First-principles data

With r²SCAN, we obtain for Nb2Cr3Mn in P63/mmc a volume per atom of 14 Å³/atom.
Calculations on Ba2Ga5Al3 in P-4m2 with r²SCAN yield a volume per atom of 23 Å³/atom.
Calculations on Ba2AlSb2 in Ibam with r2SCAN+rVV10 yield a volume per atom of 36 Å³/atom.
Calculations on Ba2SrTc2N6 in C2/m with r²SCAN yield a volume per atom of 19 Å³/atom.
With r²SCAN, we obtain for MgIn2F4 in I4/mmm a volume per atom of 17 Å³/atom.
Calculations on LiZnH3 in P21/m with r2SCAN+rVV10 yield a volume per atom of 10 Å³/atom.
With r²SCAN, we obtain for LaPtGaN in P4/nmm a volume per atom of 18 Å³/atom.
With r²SCAN, we obtain for CaMo2Ge2C in P4/mmm a volume per atom of 17 Å³/atom.
With r2SCAN+rVV10, we obtain for Y5Bi4Te in Immm a volume per atom of 31 Å³/atom.
With r2SCAN+U, we obtain for Na9FeMo6O24 in R-3 a volume per atom of 15 Å³/atom.
With r²SCAN, we obtain for MoNi4Pd3 in I4/mmm a volume per atom of 13 Å³/atom.
Calculations on SrAg2F4 in Cmmm with r²SCAN yield a volume per atom of 15 Å³/atom.
With r2SCAN+rVV10, we obtain for Cs2CdI3Br in Immm a volume per atom of 44 Å³/atom.
With r²SCAN, we obtain for Zr3Nb in Cmcm a volume per atom of 22 Å³/atom.
With r²SCAN, we obtain for TiWB3 in Cmcm a volume per atom of 9 Å³/atom.
With r²SCAN, we obtain for HoHg2 in P6/mmm a volume per atom of 23 Å³/atom. When it is measured, the volume is 23.07 Å³/atom (diffraction).
With r²SCAN, we obtain for TiV4Cr in P4/mmm a volume per atom of 14 Å³/atom.
Calculations on Rb2Cu2PaSe4 in C2/m with r2SCAN+rVV10 yield a volume per atom of 26 Å³/atom.
Calculations on Ni3Al in P63/mmc with r²SCAN yield a volume per atom of 11 Å³/atom.
With r²SCAN, we obtain for CoPt12In3 in P4/mmm a volume per atom of 16 Å³/atom.
With r2SCAN+rVV10, we obtain for Ba2Ag3Te4 in Cmce a volume per atom of 29 Å³/atom.
Calculations on KBaBP2O8 in Cc with r²SCAN yield a volume per atom of 14 Å³/atom.
With r²SCAN, we obtain for Zr5RuSb3 in P63/mcm a volume per atom of 21 Å³/atom.
With r²SCAN, we obtain for Mg4Pd7Au in P-1 a volume per atom of 16 Å³/atom.
With r2SCAN+rVV10, we obtain for C4H11NO2 in P21/c a volume per atom of 7 Å³/atom. As measured, it has a volume of 7.95 Å³/atom (200 K, diffraction).
With r²SCAN, we obtain for Na2MgGaF7 in Imma a volume per atom of 12 Å³/atom.
With r²SCAN, we obtain for VPd12Al3 in P4/mmm a volume per atom of 14 Å³/atom.
Calculations on Sc4Co5Al in P4/mmm with r²SCAN yield a volume per atom of 15 Å³/atom.
Calculations on La5Ag2N2 in Ima2 with r2SCAN+rVV10 yield a volume per atom of 27 Å³/atom.
Calculations on CuCr4Se8 in F-43m with r²SCAN yield a volume per atom of 21 Å³/atom.
Calculations on Hf3Ni4Ge2Si2 in Immm with r²SCAN yield a volume per atom of 14 Å³/atom.
With r²SCAN, we obtain for delta-NiIn a volume per atom of 15 Å³/atom.